Calculated properties

| formula | space group | system | expt. | theory | remark | result |
|---|---|---|---|---|---|---|
| HfZr3S8 | C2/m | - | - | r2SCAN | - | mean distance from the S site to its 4 nearest neighbours 2.709 Å |
| L10 PdFe | P4/mmm | FM ordering | PdFe (L1_0, P4/mmm): a = 2.73, c = 3.73 Å (small primitive tetragonal cell) | PBEsol | - | lattice constant a 2.664 Å; lattice constant c 3.710 Å; density 10.24 g/cm³; mean distance to the nearest neighbour 2.644 Å |
| MnFe$_2$Ni$_3$ | Pmmm | - | - | PBEsol | - | lattice constant a 2.456 Å; lattice constant b 3.542 Å; lattice constant c 7.391 Å; density 8.849 g/cm³; mean distance to the nearest neighbour 2.451 Å; shortest distance from Ni to its first shell of neighbours 2.456 Å |
| ordered Ga$_{0.5}$In$_{0.5}$N | P$\bar{4}$m2 | pressure: 1.5 GPa | - | PBEsol | - | lowest optical phonon at the zone centre (negative if imaginary) 145.4 cm⁻¹ |
| wurtzite CdTe | P6$_3$mc | - | CdTe (P63mc): band gap = 1.47 eV (film, UV-Vis absorption) | PBE+D3(BJ) | - | calculated smallest direct gap 0.724 eV |
| Cu$_3$In$_2$ScO$_6$ | P$\bar{3}$m1 | - | - | PBEsol | without LO-TO splitting | top optical phonon 729 cm-1 |
| Ge$_2$V$_3$C$_3$Sn$_2$ | P3m1 | - | - | PBE | - | net moment 0.44 μB/atom |
| W$_2$Ni | Fm$\bar{3}$m | - | - | PET-OMat-S (machine-learned potential) | without LO-TO splitting | top optical phonon 199 cm-1 |